PBEsol predicts that Al1 Cu2 Ga1 O4 in P312 has a formation energy of -1.8 eV/atom.

r2SCAN gives Ga2AlSbAs2 in P3m1 a formation energy of -0.4 eV/atom.

SevenNet-0 (machine-learned potential) predicts that Zr3Mg in Pm-3n has a formation energy of 0.1 eV/atom.

PET-OMAD-S (machine-learned potential) gives Ga5P4As in Cm a formation energy of -0.4 eV/atom.

PBE predicts that I2 La1 N2 Pd3 in Cc has a formation energy of -0.2 eV/atom.

PET-OMAD-S (machine-learned potential) predicts that H8 Li3 N4 Na1 in I4̄ has a formation energy of -0.5 eV/atom.

SevenNet-l3i5 (machine-learned potential) predicts that C1 O8 Sn3 in Cmmm has a formation energy of -0.9 eV/atom.

PBEsol gives Bi1 Nb1 O6 Pb2 in P4/mmm a formation energy of -1.5 eV/atom.

PBEsol predicts that Ba2Hf2P3Cl3 in P-6m2 has a formation energy of -1.4 eV/atom.

PET-MAD-S 1.6 (machine-learned potential) predicts that As1 K1 Te2 in P4/mbm has a formation energy of -0.3 eV/atom.

PET-OMAD-S (machine-learned potential) predicts that an ultrathin sheet of Hf1 Se6 Sr1 has a formation energy of -0.9 eV/atom.

SevenNet-l3i5+D3(BJ) (machine-learned potential) predicts that K1 O3 Ta1 in Pm3̄m has a formation energy of -2.7 eV/atom. Experiment gives it a formation enthalpy of -1408 kJ/mol (perovskite, powder, calorimetry).

PET-MAD-S 1.6 (machine-learned potential) predicts that La5 N4 P1 in C2/m has a formation energy of -1.6 eV/atom.

RPBE gives Cu5 Pt1 in P4/mmm a formation energy of 0.0 eV/atom.

PET-OMat-S (machine-learned potential) predicts that Pd3 Ta1 in Pm3̄m has a formation energy of -0.3 eV/atom. In experiments on Pd3 Ta1 (I4/mmm), the formation enthalpy is -144.4 kJ/mol, or -0.3742 eV/atom (direct synthesis calorimetry at 1473 K).

SevenNet-l3i5 (machine-learned potential) gives Sn3PbSeS3 in Imma a formation energy of -0.4 eV/atom.

PBE+U predicts that O9 Tl2 V4 in C2/m has a formation energy of -2.2 eV/atom.

r2SCAN gives Hf11 O24 V1 in Pmm2 (remark: doubtful: it includes the strain energy of another functional's geometry) a formation energy of -3.6 eV/atom.

PBE gives H6 Pb1 Pt1 in R3̄m a formation energy of 0.1 eV/atom.

PBE gives HfZr2Se6 in Immm a formation energy of -1.0 eV/atom.

LDA gives S1 Se1 Zn2 in P4/nmm a formation energy of -0.5 eV/atom.

PET-OMat-S (machine-learned potential) gives C7 Hf6 Ta1 in C2/m a formation energy of -1.0 eV/atom.

PBEsol predicts that Bi1 In1 in R3̄m has a formation energy of 0.1 eV/atom.

LDA gives Au1 Cr4 In1 S8 in F4̄3m (in the ferromagnetic phase) (remark: doubtful: it includes the strain energy of another functional's geometry) a formation energy of -0.7 eV/atom.